Calculated properties

Calculations on Mn2IrPd (P4/mmm) with GGA-PBE yield an E_form of -0.3 eV atom⁻¹.
Calculations on KNaCoO₃ (potassium sodium cobalt oxide) (C2/c, #15) with r2SCAN+U yield an E_form of -1.4 eV atom⁻¹.
With r²SCAN, we obtain for FeCrO₃ (iron chromium oxide) (C2/m, #12) an E_form of -2.0 eV atom⁻¹.
With r²SCAN, we obtain for La₂Os₂I (lanthanum osmium iodide) (P6₃/mmc, #194) an E_form of -0.7 eV atom⁻¹.
With GGA-PBE, we obtain for LiNbO₂ (lithium niobium oxide) (P6₃/mmc, #194) an E_form of -2.4 eV atom⁻¹.
With r²SCAN, we obtain for KLiBe₂As₂ (potassium lithium beryllium arsenide) (P6₃/mmc, #194) an E_form of -0.5 eV atom⁻¹.
Calculations on PdSe₄ (palladium selenide) (P1̄, #2) with r2SCAN+rVV10 yield an E_form of -0.1 eV atom⁻¹.
With r2SCAN+rVV10, we obtain for Li₃GaP₂ (lithium gallium phosphide) (P4̄m2, #115) an E_form of -0.7 eV atom⁻¹.
With r²SCAN, we obtain for UMo₄Ir₁₅ intermetallic (R3̄m, #166) an E_form of -0.4 eV atom⁻¹.
Calculations on Tl₂PdF₄ (thallium palladium fluoride) (I4/mmm, #139) with r²SCAN yield an E_form of -1.7 eV atom⁻¹.
Calculations on MgPd₂Al intermetallic (Fm3̄m, #225) with r²SCAN yield an E_form of -0.8 eV atom⁻¹.
Calculations on Na5Ni2Sn5As6 (P3m1) with r²SCAN yield an E_form of -0.4 eV atom⁻¹.
With r²SCAN, we obtain for CsKRh2Te4 (R-3m) an E_form of -0.7 eV atom⁻¹.
With r²SCAN, we obtain for Gd2MnTe4 (Fd-3m) an E_form of -1.3 eV atom⁻¹.
Measurements on Al1 Li1 O6 Si2 (α-spodumene, C2/c) find a formation enthalpy of -3053.5 kJ/mol (298.15 K). With r²SCAN, we obtain for Al1 Li1 O6 Si2 (Aea2, #41) an E_form of -3.0 eV atom⁻¹.
Calculations on HfONH (P-421m) with r2SCAN+D4 yield an E_form of -2.0 eV atom⁻¹.
With GGA-PBE, we obtain for TiFe₂As (titanium iron arsenide) (I4/mmm, #139) an E_form of -0.3 eV atom⁻¹.
Calculations on Cs2 F1 Fe1 O2 (C222₁, #20) with GGA-PBE yield an E_form of -1.7 eV atom⁻¹.
As measured, USi2 (I41/amd) has a formation enthalpy of -0.451 eV/atom (direct-reaction calorimetry). Calculations on ThSi2-type USi₂ with r²SCAN yield an E_form of -0.4 eV atom⁻¹.
Calculations on Li₁₇Cr₇O₂₄ (lithium chromium oxide) (P1, #1) with r²SCAN yield an E_form of -2.2 eV atom⁻¹.
With r2SCANh, we obtain for AgAlS2 (P3m1) an E_form of -0.9 eV atom⁻¹.
Calculations on CeIrSi (P213) with r²SCAN yield an E_form of -1.0 eV atom⁻¹.
Calculations on Cu₂MgI₄ (copper magnesium iodide) (I4̄2m, #121) with r2SCAN+rVV10 yield an E_form of -0.6 eV atom⁻¹.
Calculations on double perovskite Ba₂LuNbO₆ with HSE yield an E_form of -3.2 eV atom⁻¹.